DFT results

We ran SevenNet-l3i5 (machine-learned potential) on Mg2Si2Bi3Sb in C2 and found that its shear modulus (Hill average) is 10.27 GPa, its Young's modulus (Hill average) is 28.33 GPa, its Poisson's ratio (Hill average) is 0.379, its longitudinal speed of sound in a polycrystal is 3.172 km/s, its transverse speed of sound in a polycrystal is 1.399 km/s and its elastic Debye temperature is 145.5 K. When ordered Ta0.5Nb0.5Co3 in Fm-3m, #225 ((110) in-plane biaxial strain of +2%) is calculated with DFT-r2SCAN, the theoretical band gap is 0.00 eV. We ran MACE-MPA-0 (machine-learned potential) on BiLaSc2O6 in Cc, #9 and found that its volume is 14.2 Å³/atom. We ran DFT-PBEsol on Pt5Ba in P6/mmm, #191 and found that its volume is 18.9 Å³/atom. When herzenbergite (tin monosulfide) is calculated with DFT-r2SCAN, the volume is 25.5 Å³/atom. In experiments on SnS (Pnma), the volume is 24.54 Å³/atom (diffraction). We ran GFN1-xTB (tight binding) on B4N3P in Cm and found that its elastic Debye temperature is 1450 K. When Ti2La2GeO9 in C2/m, #12 is calculated with optB88-vdW (remark: doubtful: it includes the strain energy of another functional's geometry), the formation energy is -3.28 eV/atom. We ran DFT-HSE06 on ordered Ge0.625Si0.375 in Cm, #8 and found that its volume is 21.8 Å³/atom. We ran DFT-r2SCAN on ordered GeSe0.5S0.25Te0.25 in Cmmm, #65 and found that its formation energy is -0.09 eV/atom. When strontium trisulfide (SrS3) in P-421m, #113 is calculated with WC, the theoretical smallest direct gap is 1.396 eV. When magnesium germanium nitride (MgGeN2) in R-3m, #166 is calculated with DFT-PBEsol, the static dielectric constant is 22.0. When GaCu2Ni3 in P2/m, #10 is calculated with DFT-r2SCAN, the volume is 11.2 Å³/atom. We ran PET-OMat-S+D3(BJ) (machine-learned potential) on ordered GaI0.5Cl0.5Br2 in P1, #1 and found that its bulk modulus is 16 GPa. When SnTi3 in Pm-3n, #223 is calculated with revTPSS, the density of states within about 0.2 eV of the Fermi level is 1.653 states/eV per atom. When PtRu7 in Fmm2, #42 is calculated with DFT-r2SCAN, the electron-phonon coupling constant λ is 0.505 and the electrons' mean free path at 300 K is 5.793 nm. When InGa2AlAs4 in C2/m is calculated with DFT-PBEsol, the volume is 19.7 Å³/atom. We ran DFT-HSE06 on MoVSi4C6 in P3m1, #156 and found that its theoretical band gap is 0.00 eV. We ran DFT-PBEsol on zinc silicon nitride (ZnSiN2) in R3m, #160 and found that its elastic Debye temperature is 667.5 K. We ran DFT-HSE06 on SnSiC in P-3m1, #164 (uniaxial [1-100] strain of +1.5%) (remark: doubtful) and found that its theoretical band gap is 0.20 eV. We ran DFT (LDA) on Ni2Sc2Ge in Immm, #71 and found that its volume is 14.7 Å³/atom. When cesium hexabromoniobate(V) (CsNbBr6) in R-3m, #166 is calculated with DFT-r2SCAN, the mean electron effective mass is 0.92 m_e. We ran DFT-HSE06 on CuNiSb2 in P-3m1, #164 and found that its theoretical band gap is 0.00 eV. We ran DFT-r2SCAN on Ru3CoMo4W2 in Amm2, #38 and found that its density is 12.42 g/cm³, its mean distance to the nearest neighbour is 2.610 Å, its lattice constant a is 4.420 Å, its lattice constant b is 4.421 Å, its lattice constant c is 15.24 Å and its mean distance from Co to its 14 nearest neighbours is 2.851 Å. When MnTi3Hf2 in R-3m, #166 is calculated with optPBE-vdW, the volume is 17.5 Å³/atom.